First-principles data

formula & symmetry & system & theory & remark & calculated energy band gap [eV] & expt. \\
\hline
ScSbSeTe$_2$ & R3m, #160 & freestanding sheet, 1-layer-thick film & LAK & - & 1.28 & - \\
GeSi3 & Imm2 & (010) surface, 12.8 Å film, hydrogen-capped & rev-vdW-DF2 & - & 0.79 & - \\
TiSn$_2$SiO$_8$ & C2/m, #12 & - & GW (G0W0@PBEsol) & - & 3.53 & - \\
MoSTe & R3m, #160 & freestanding sheet, 1-layer-thick film & PBE+D3(BJ) & - & 1.16 & - \\
Sr$_2$ZrTiO$_6$ & I4/m, #87 & - & PBE & - & 2.60 & - \\
Sc5AlN6 & C2/m & - & LDA & doubtful: the gap is so narrow that the bands may be crossed or inverted & 0.04 & - \\
(110) vacancy-ordered double perovskite Cs$_2$WCl$_6$ surface & - & 7.2-Å-thick slab & r2SCAN & - & 0.00 & - \\
(001) IrPt$_4$ surface & I4/m, #87 & 7.9-Å-thick slab & PW91 & - & 0.00 & - \\
Tl$_2$VCS & P-6m2, #187 & - & HSEsol & - & 0.00 & - \\
BaS & - & (110)-oriented film, thickness ≈ 11 Å, Sr substituted for the outermost Ba & HSE06@PBE & - & 2.66 & - \\
MgBrI & P3m1, #156 & freestanding sheet, 3 layers thick & r2SCAN & - & 4.04 & - \\
LiSr2Ge3 & Pnnm & (010) surface, 5.9 Å film & PBEsol & - & 0.00 & - \\
(100) WTaSi$_4$ surface & Cmmm, #65 & 4.6-Å-thick slab & PBE & - & 0.00 & - \\
(110) anatase-type SnO$_2$ surface & - & 4.3-Å-thick slab & PBEsol & - & 1.30 & SnO2 (phase not stated): band gap = 3.5 eV (approximate value, undoped n-type) \\
In$_2$AlBO$_6$ & R32, #155 & - & PBE & - & 2.08 & - \\
GeAsSe & Pnna, #52 & - & HSEsol & - & 1.93 & - \\
WNbVMoO$_{10}$ & Pmm2, #25 & - & HSE06 & - & 0.00 & - \\
(11-20) Li$_2$NbBiO$_6$ surface & R-3, #148 & 10.5-Å-thick slab & PBE & - & 0.80 & - \\
TaS$_2$ & R-3m, #166 & freestanding sheet, 1-layer-thick film & PBE+D3(BJ) & - & 0.00 & - \\
(100) ScNbO$_4$ surface & Pmn2$_1$, #31 & 5.1-Å-thick slab & PBE & - & 3.21 & bulk ScNbO4 (monoclinic wolframite-type, P2/c): band gap = 4.8 eV (powder, UV-vis diffuse reflectance) \\
Y$_3$TlZnAsP$_3$ & R3m, #160 & - & HSE06@PBE & - & 1.39 & - \\
Cs2O & R-3m & - & HSE06@PBE & - & 1.83 & band gap = 1.65 eV (powder, 4.2 K, optical absorption) \\
(100) WMoN$_2$ surface & Imm2, #44 & 7.2-Å-thick slab & optB88-vdW & - & 0.00 & - \\
BiSbTe3 & R3m & sheet, 1 layer & HSE06 & - & 1.22 & - \\
Sn$_3$S$_2$Te$_3$Se & - & freestanding sheet & HSE06 & - & 0.73 & - \\
cubic BAs & F-43m & (110) surface, 8.5 Å film & RPBE & - & 0.53 & BAs (cubic, F-43m): band gap = 2.1 eV (single crystal, (110) face, approximate, interior of cleaved surface, p-type, possible tip-induced band bending, scanning tunnelling spectroscopy) \\
(10-11) In surface & R-3m, #166 & 8.6-Å-thick slab & PW91 & - & 0.00 & bulk In (I4/mmm): band gap = 0 eV (a metal, no gap) \\
Sb$_2$S$_3$ & Pnma, #62 & - & HSE06 & - & 1.72 & band gap = 1.7 eV (orthorhombic stibnite, single crystal, optical absorption) \\
CuGaPCl & R3m, #160 & - & HSE06 & - & 2.55 & - \\
TiSe$_2$O$_6$ & P2$_1$/c, #14 & - & B3LYP & - & 4.27 & - \\
MgCdZn$_4$S$_4$Se$_2$ & C222, #21 & - & PBE & - & 1.59 & - \\
(110) ZnTe surface & - & 8.7-Å-thick slab & PBE & - & 1.76 & bulk ZnTe (cubic, F-43m): band gap = 2.26 eV (300 K) \\